DFT results

Formula & Space group & System & Method & Remark & Result & observed \\
\hline
Ga4SnSb2Te & No. 121 & - & hybrid DFT (HSE06) & - & calculated widest gap near the Fermi level 0.641 eV; calculated gap between filled and empty levels 0.641 eV & - \\
CsSrCO3F & No. 38 & Na substituting for Sr, substitution level 1/4 & LC-ωPBE & - & calculated widest gap near the Fermi level 7.118 eV; calculated gap between filled and empty levels 3.196 eV; net spin moment of the cell 1 μB; largest spin moment on one atom 0.200 μB & - \\
Mg3CdTe4 & No. 115 & Sb substituting for Te (next to 2 Cd and 2 Mg), substitution level 1/16 & B1WC & doubtful & calculated widest gap near the Fermi level 1.372 eV; net spin moment of the cell 1 μB; largest spin moment on one atom 0.357 μB & Mg3CdTe4 (alloy, F-43m): band gap = 2.8 eV (film) \\
K2PbHfSe4 & No. 10 & neutral vacancy on the Hf sublattice, calculated in a cell of 32 atoms & hybrid DFT (HSE06) & - & calculated widest gap near the Fermi level 1.992 eV; calculated gap between filled and empty levels 0.000 eV & - \\
Sr6ZrO8 & No. 225 & S substituting for O (6-fold site), 3.12% S-doped & GW (G0W0@r2SCAN) & - & calculated widest gap near the Fermi level 5.131 eV; calculated gap between filled and empty levels 5.131 eV & - \\
NaAuPbSe2 & No. 2 & neutral Se interstitial, calculated in a cell of 30 atoms & hybrid DFT (HSE06) & - & calculated widest gap near the Fermi level 1.600 eV; calculated gap between filled and empty levels 1.600 eV & - \\
thortveitite-type indium pyrosilicate & - & - & GW (G0W0@HSE06) & - & calculated widest gap near the Fermi level 5.801 eV; calculated gap between filled and empty levels 5.801 eV & - \\
Pb8S3Se3Te2 & No. 6 & - & r2SCAN+rVV10 & - & calculated widest gap near the Fermi level 0.692 eV; calculated gap between filled and empty levels 0.692 eV & - \\